First-principles data

hexagonal barium titanium sulfide (space group No. 194), uniaxial strain ε = -1% along [1-100] / DFT (PBE) / lattice constant a 6.764 Å / lattice constant c 5.850 Å / density 4.003 g/cm³ / mean distance to the nearest neighbour 2.622 Å / shortest distance from S to its first shell of neighbours 2.431 Å / longest distance from S to its first shell of neighbours 2.436 Å; vs lab value: unstrained BaTiS3 (2H-BaNiO3 type, P63/mmc): a = 6.743, c = 5.832 Å
GeS$_2$ (germanium disulfide) (space group No. 205) / DFT (PBEsol) / volume 18 Å³/atom; vs lab value: GeS2 (I-42d): volume = 22.88 Å³/atom (diffraction)
Pt (platinum) / DFT (r2SCAN) / density of states within about 0.2 eV of the Fermi level 1.753 states/eV per atom / mean Fermi velocity 4.270 10⁵ m/s / shear modulus (Hill average) 53.19 GPa / Young's modulus (Hill average) 149.8 GPa / elastic constant C11 331.7 GPa / elastic constant C12 243.3 GPa; vs lab value: shear modulus = 61.2 GPa (fcc), Young's modulus = 167 GPa (polycrystal, drawn), C11 = 346.7 GPa (cubic, single crystal), C12 = 251 GPa (cubic, single crystal, 298 K)
TaMoS$_4$ (space group No. 187) / PBE+D3(BJ) / energy of formation -1.1 eV/atom
Zn$_7$GeO$_8$ (space group No. 8) / DFT (r2SCAN) / hole mass (harmonic mean over directions) 1.800 m_e
ordered Sn$_{0.5}$Ge$_{0.5}$ (space group No. 119), ε$_{biax}$ = +2.4% in the (001) plane / DFT (PBEsol) / calculated band gap 0.0 eV
MnFe$_2$Pd$_3$Ni$_6$ (space group No. 6), uniaxial strain ε = +1.5% along [001] / DFT (PBEsol) / lattice constant a 5.147 Å / lattice constant b 3.590 Å / lattice constant c 8.217 Å / density 9.695 g/cm³ / mean distance to the nearest neighbour 2.499 Å / shortest distance from Pd to its first shell of neighbours 2.501 Å
MnTe (manganese telluride) (space group No. 194), ε$_{biax}$ = +1.5% in the (11-20) plane / DFT-LDA / volume 22 Å³/atom; vs lab value: unstrained MnTe (Fm-3m): volume = 26.73 Å³/atom (diffraction)
Na$_4$SbCoO$_5$ (space group No. 63) / PBE+U / largest spin moment on one atom 2.700 μB
LaGaAl2Sb4 (space group #8), on the lattice of InGaAl2Sb4 / rSCAN / calculated smallest direct gap 0.728 eV
MgCdCu2O4 (space group P4mm), at 5 GPa / rev-vdW-DF2 / volume 12 Å³/atom
wurtzite ZnTe (space group P63mc), +3% biaxial strain in the (0001) plane, other dimensions held / PBE0@PBE / calculated band gap 2.6 eV; vs lab value: ZnTe (P63mc): band gap = 2.3 eV (nanostructure, micro-photoluminescence of single nanowires at room temperature)